DFT results

1. Fe4O5 (Cmcm): HSEsol bulk modulus K 211 GPa; vs experiment: bulk modulus = 188 GPa (high-pressure Fe4O5, powder, 300 K, synchrotron XRD in diamond-anvil cell)